Calculated properties

PbZnSSe [P3m1] | r²SCAN | calculated bandgap energy: 1.70 eV
AlGa2P2Sb [Cm], biaxial ε_∥ = +1%, (100) plane | AM05 | calculated bandgap energy: 0.78 eV
diamond-cubic Ge [Fd-3m] | Tersoff (force field) (remark: without LO-TO splitting) | highest optical phonon frequency at Γ: 330 cm^-1; vs expt.: highest zone-centre phonon 301 cm⁻¹ (Raman spectroscopy)
Pt5In [C2/m] | HSE06 | calculated bandgap energy: 0.00 eV
BaSr2Sb2 [P-3m1] | r²SCAN (remark: doubtful: two programs disagree under PBEsol) | m_h* (harmonic average over directions): 0.618 m₀
CaReF6 [R-3], biaxial ε_∥ = -1%, (11-20) plane | HSE06 | net magnetization: 0.38 Bohr magnetons per atom
Zr3Pd4BiAs3 [I222] | PET-OMAD-S (machine-learned potential) | volume per atom: 20.9 Å^3/atom
HgCd3SSe3 [Cm] | DD-RSH-CAM | calculated bandgap energy: 1.36 eV